DFT results

According to DFT-PBE, hexagonal YLaCl6 (space group P-6) (+2% biaxial strain parallel to (0001)) has an average volume per atom of 26.2 Å³/atom.
According to DFT-PBE, Ge2Si (space group Imm2) has a G_Hill of 53.03 GPa and a VRH-averaged elastic modulus E of 126.7 GPa.
According to PW91, Cd8S3Se5 (space group C2/m) has a formation energy of -0.55 eV per atom.
According to DFT-r2SCAN, trigonal Nb2S3Te (space group P3m1) has a density of states within about 0.2 eV of the Fermi energy of 0.907 states/eV per atom.
At the DFT-PBEsol level, L10 TiGa (+1.2% strain applied along the [001] axis) shows a lowest q = 0 optical phonon frequency ν_opt (minus sign if imaginary) of 195.8 1/cm.
At the BLYP level, monoclinic zirconium titanate (space group P2/c) (+2% biaxial strain parallel to (010)) (remark: doubtful: it includes the strain energy of another functional's geometry) shows a strain energy E_s of -6.243 meV atom⁻¹.
Experiment gives unstrained CsBr (Pm-3m) a highest zone-centre phonon of 76.39 cm⁻¹ (measured phonon dispersion). At the DFT-PBEsol level, B2 caesium bromide ((110) in-plane biaxial strain of +2.4%, no out-of-plane cell relaxation) (remark: without LO-TO splitting) shows a highest phonon wavenumber at q = 0 (without LO–TO splitting) of 64 1/cm.
Measurements on HfSiO4 (I41/amd) find a volume of 10.73 Å³/atom (diffraction). At the DFT-PBEsol level, orthorhombic hafnium(IV) silicate (space group Fmmm) shows an average volume per atom of 23.5 Å³/atom.
At the MACE-MPA-0 (machine-learned potential) level, tetragonal HfZr3S8 (space group P4/mmm) shows a stiffness matrix element C44 of 0.88 GPa.
According to DFT-PBEsol, monoclinic Ge3Si3N8 (space group Pm) has a m_e* of 0.38 m0.
According to DFT-PBEsol, orthorhombic Ta2W2Mo (space group Fmm2) (-1.6% strain applied along the [001] axis) has a lattice parameter along the a axis of 3.194 angstrom, a unit-cell parameter b of 4.586 angstrom, a c of 22.17 angstrom, a ρ_calc of 16.88 g cm⁻³, an avg. NN distance r_NN of 2.701 angstrom and a shortest Ta–neighbor distance in the first coordination shell of 2.727 angstrom.
According to vdW-DF-C09, tetragonal HfZrN2 (space group P4/mmm) ((100) in-plane biaxial strain of +3%, no out-of-plane cell relaxation) has a density of states within about 0.2 eV of the Fermi energy of 0.314 states/eV per atom and an average Fermi velocity of 10.02 10⁵ m/s.
At the PET-OMat-S (machine-learned potential) level, trigonal Zr2MoN3 (space group P-3m1) (-1.6% strain applied along the [0001] axis) shows an average volume per atom of 11.4 Å³/atom.
According to DFT-PBEsol, orthorhombic Nb4Zn3Al6Si3 (space group Pmm2) (+1% biaxial strain parallel to (010)) has an average volume per atom of 15.2 Å³/atom.
At the DFT-r2SCAN level, Pb2HfTiO6 (space group Fm-3m) (+2.4% uniaxial strain along [110]) (remark: doubtful) shows a m_e* of 0.87 m0.
According to DFT-PBEsol, wurtzite germanium carbide (space group P6_3mc) (initially wurtzite) has an average volume per atom of 12.0 Å³/atom.